r²SCANh gives alpha-quartz GeO2 an a-axis lattice constant of 4.990 Å and a c-axis lattice parameter of 5.660 Å. As measured, it has a = 4.987, c = 5.652 Å (α-quartz type, 299 K).
r²SCAN0 gives orthorhombic Na3VB6O13 (P212121, #19) an a-axis lattice constant of 7.625 Å, a b of 10.129 Å and a c-axis lattice parameter of 12.417 Å. As measured, it has a = 7.736, b = 10.188, c = 12.57 Å (273 K, diffraction, on the paper's own axes).